Calculated properties

At the G0W0@r²SCAN, before the exciton level, tetragonal Al2SiTe [I-42d, No. 122] shows a computed G0W0 band gap without excitonic effects of 1.85 eV.

According to the relaxation of a second structure type (r²SCAN+rVV10), AcN [P63mc] has an E_g(rock salt) − E_g(starting phase) at the DFT level of -0.24 eV and a change in volume ΔV/V_0 upon conversion to the B1 (rock salt) phase of -14.9 %.

At the r2SCAN level, orthorhombic KGeON [Pca2_1, No. 29] shows a cell volume per atom of 15 Å3/atom.

At the HSE06 level, orthorhombic CdSiAsP [I2_12_12_1, No. 24] shows a net magnetic moment μ of 0.0 μ_B/atom.

At the r2SCAN level, monoclinic Al2MgSiN4 [Pc, No. 7] shows an E_f of -1.5 eV/atom.

According to r2SCAN, orthorhombic ZnNiTh2Ge2 [Pmm2, No. 25] (remark: the magnetic order is undecided) has a largest atom-resolved magnetic moment of 0.07 μB, a magnetic polarization J of 0.04 T, a magnitude of the spin polarization at the Fermi level of 6 % and an energy of the lowest non-ferromagnetic order relative to the ferromagnetic state of 3 meV per magnetic atom.

According to r2SCAN, K3OCl [Pnma] has a ρ_calc of 2.10 g/cc, a decomposition energy ΔE_d (compound minus competing phases) of 16 meV per atom and an atomization energy per atom of 2.92 eV/atom.

According to r2SCAN, Zr3Fe4Sn4 [Pnma] has a computed band gap of 0.0 eV.

According to the relaxation of a second structure type (r²SCAN+rVV10), chalcopyrite-type zinc tin phosphide has an E_g (DFT, α-NaFeO2 structure type) of 0.00 eV.

According to r2SCAN, orthorhombic SnCoMn2 [Imm2, No. 44] has a shear modulus G of 43 GPa and a Young's modulus of 113 GPa.

At the HSE06 level, monoclinic Al2Zn3Te6 [C2, No. 5] shows a computed minimum vertical gap between the valence and conduction bands of 2.32 eV.

At the the RPA on formation and cohesion (on r²SCAN's orbitals) level, monoclinic GeSi2O6 [C2, No. 5] shows a random-phase-approximation (RPA) formation energy of -2.64 eV/atom and an E_coh (RPA) of 5.70 eV/atom.

According to r²SCAN+DMFT at 600 K with a fixed double counting, paramagnetic, monoclinic Ta2ZrC2 [C2/c, No. 15] has a computed paramagnetic-phase band gap from dynamical mean-field theory of 0.0 eV, a m*/m_DFT from DMFT of 1.04, a coefficient of the T-linear electronic heat capacity per formula unit in DMFT of 4.8 mJ/(mol K²) and an instantaneous on-site magnetic moment m_inst (DMFT) of 1.634 μB.

At the r2SCAN level, hexagonal Ir2CrTiB2 [P-62m, No. 189] shows a computed band gap of 0.0 eV.

At the r2SCAN level, hexagonal ordered Ba0.5Ca0.5Pt4B [P6/mmm, No. 191] shows a cell volume per atom of 17 Å3/atom.

According to r²SCAN+rVV10, a (212)-oriented surface of tetragonal HgIrGd2 [P4/mmm, No. 123] has a workfunction of 3.2 eV.

According to r2SCAN, hexagonal manganese antimonide (transition: Curie) has an energy cost of spin disorder of 114 meV per spin, a ratio of spin-disordered to spin-ordered local moment magnitude of 99 % and a pressure of the spin-disordered paramagnetic state relative to the magnetically ordered state of -0.3 GPa.

At the r²SCAN+rVV10 level, cubic SiAs4Se8 [F-43m, No. 216] shows a K_0 of 41 GPa.

According to r2SCAN, orthorhombic HfCuKS3 [Cmcm, No. 63] has a net magnetic moment μ of 0.0 μ_B/atom.

According to PBEsol+DMFT at 600 K with a fixed double counting, paramagnetic, monoclinic NiFe3As4 [Pm, No. 6] has a computed paramagnetic-phase band gap from dynamical mean-field theory of 0.0 eV, a m*/m_DFT from DMFT of 1.89, a coefficient of the T-linear electronic heat capacity per formula unit in DMFT of 44.1 mJ/(mol K²), an instantaneous on-site magnetic moment m_inst (DMFT) of 1.855 μB and a long-time μ_loc (DMFT) of 0.74 μB.

According to evGW0 from r²SCAN, orthorhombic silicon diselenide [Ibam, No. 72] has an E_g^dir (evGW₀) of 3.64 eV.

According to r²SCAN+rVV10, Heusler InPd2Sc [Fm-3m, No. 225] has a ρ_calc of 9.00 g/cc, a decomposition energy ΔE_d (compound minus competing phases) of -50 meV per atom, an atomization energy per atom of 4.83 eV/atom and a density of states at the Fermi level of 0.47 per eV per atom.

According to the Bethe-Salpeter equation (on r²SCAN's bands, from G0W0's gap), scandium aluminate perovskite [Pnma, No. 62] (gap: G0W0) has a computed excitation energy of the lowest bright exciton (using the G0W0 quasiparticle gap) of 7.02 eV.

According to r2SCAN, half-Heusler BiNiZr has a shear modulus G of 45 GPa and a Young's modulus of 120 GPa.

At the r2SCAN level, a (031)-oriented surface of orthorhombic AlMnY [Imma, No. 74] shows a workfunction of 3.5 eV.

According to r²SCAN+rVV10, a (010)-oriented surface of monoclinic ZrCl4 (zirconium tetrachloride) [P2/c, No. 13] has a γ_surf of 0.1 J m-2.

At the r2SCAN level, cubic RhNbSb [F-43m, No. 216] shows an E_f of -0.4 eV/atom.

At the r2SCAN level, L12 FeNi3 [Pm-3m] shows a largest atom-resolved magnetic moment of 3.19 μB, a magnetic polarization J of 1.43 T, a magnitude of the spin polarization at the Fermi level of 58 % and an energy of the lowest non-ferromagnetic order relative to the ferromagnetic state of 101 meV per magnetic atom. As measured, it has an ordered moment of 2.97 μB (for Fe, neutron diffraction) and a saturation magnetisation of 1.265 T (Cu3Au (L1_2) type, ordered, 298 K).

According to r2SCAN, α-Zr [P63/mmc] has a shear modulus G of 41.1 GPa and a Young's modulus of 108 GPa. Measurements on it find a shear modulus of 34 GPa (polycrystal) and a Young's modulus of 98 GPa (hcp).